Computed values

Calculations on CsRb<sub>2</sub>Bi in No. 225 with HSE06 yield a theoretical minimum vertical gap between the valence and conduction bands of 0.83 eV and a crystallographic density D<sub>x</sub> of 4.49 g/cm^3.
With r²SCAN+rVV10, we obtain for Cs<sub>2</sub>KScCl<sub>6</sub> in No. 14 (nonmagnetic calculation) a theoretical minimum vertical gap between the valence and conduction bands of 4.57 eV.
With HSE06, we obtain for CsTlTe3 in P21/c a theoretical minimum vertical gap between the valence and conduction bands of 1.28 eV.
Calculations on Lu<sub>2</sub>In<sub>2</sub>Hf<sub>3</sub>O<sub>12</sub> in No. 2 with HSE06 yield a theoretical minimum vertical gap between the valence and conduction bands of 4.96 eV.
With HSE06, we obtain for K<sub>2</sub>YGaTe<sub>4</sub> in No. 2 a theoretical minimum vertical gap between the valence and conduction bands of 1.89 eV.
With r²SCAN+rVV10, we obtain for CsAl<sub>2</sub>F<sub>7</sub> in No. 175 a theoretical minimum vertical gap between the valence and conduction bands of 7.88 eV.
With HSE06, we obtain for SrGa2S4 in I-4 a theoretical minimum vertical gap between the valence and conduction bands of 3.85 eV.
With r²SCAN+U, we obtain for Cu<sub>2</sub>NiF<sub>6</sub> in No. 14 a theoretical minimum vertical gap between the valence and conduction bands of 1.15 eV.
With r²SCANh, we obtain for ZnGa<sub>2</sub>GeN<sub>4</sub> in No. 82 a theoretical minimum vertical gap between the valence and conduction bands of 2.75 eV, a crystallographic density D<sub>x</sub> of 6.15 g/cm^3 and a decomposition energy (negative if stable) of 21 meV per atom. Experiment gives ZnGa2GeN4 (alloy, P63mc) a band gap of 3.02 eV.
With HSE06, we obtain for TlFeF<sub>6</sub> in No. 148 a theoretical minimum vertical gap between the valence and conduction bands of 4.42 eV and a crystallographic density D<sub>x</sub> of 5.04 g/cm^3.
Calculations on BaMg4SnAs2 in R-3m with HSE06 yield a theoretical minimum vertical gap between the valence and conduction bands of 0.79 eV.
With r²SCAN+U, we obtain for La2YMn3O9 in Pnma a theoretical minimum vertical gap between the valence and conduction bands of 0.10 eV.
With HSE06, we obtain for Li<sub>3</sub>Zn<sub>2</sub>PN<sub>4</sub> in No. 121 a theoretical minimum vertical gap between the valence and conduction bands of 4.39 eV.
With PBE, we obtain for LuSF in No. 164 a theoretical minimum vertical gap between the valence and conduction bands of 3.29 eV.
Calculations on KLi<sub>2</sub>Bi in No. 225 with HSE06 yield a theoretical minimum vertical gap between the valence and conduction bands of 1.22 eV and a crystallographic density D<sub>x</sub> of 4.43 g/cm^3.
Calculations on cubic Cs<sub>3</sub>AlF<sub>6</sub> with HSE06 yield a theoretical minimum vertical gap between the valence and conduction bands of 8.59 eV.
With PBE0, we obtain for BaSiF<sub>6</sub> in No. 225 a theoretical minimum vertical gap between the valence and conduction bands of 9.82 eV and a crystallographic density D<sub>x</sub> of 2.95 g/cm^3. Experimentally, BaSiF6 (R-3m) has a density of 4.279 g/cm³.
With r2SCAN, we obtain for Ca<sub>2</sub>P<sub>2</sub>S<sub>6</sub> in No. 14 a theoretical minimum vertical gap between the valence and conduction bands of 3.54 eV.
With PBE, we obtain for SrGeN<sub>2</sub> in No. 122 a theoretical minimum vertical gap between the valence and conduction bands of 2.51 eV.
With HSE06, we obtain for CsBaBiO<sub>4</sub> in No. 107 a theoretical minimum vertical gap between the valence and conduction bands of 2.83 eV.
Calculations on TlSiI<sub>3</sub> in No. 33 with HSE06 yield a theoretical minimum vertical gap between the valence and conduction bands of 1.69 eV.
Calculations on FeGaS3 in Cmc21 with HSE06 yield a theoretical minimum vertical gap between the valence and conduction bands of 2.33 eV.
With HSE06, we obtain for wurtzite CoO in No. 186 a theoretical minimum vertical gap between the valence and conduction bands of 2.22 eV and a crystallographic density D<sub>x</sub> of 5.22 g/cm^3. Experimentally, CoO (Fm-3m) has a density of 6.44 g/cm³ (single crystal, 298 K).
Calculations on K<sub>2</sub>S<sub>2</sub>O<sub>5</sub> in No. 11 with HSE06 yield a theoretical minimum vertical gap between the valence and conduction bands of 4.80 eV.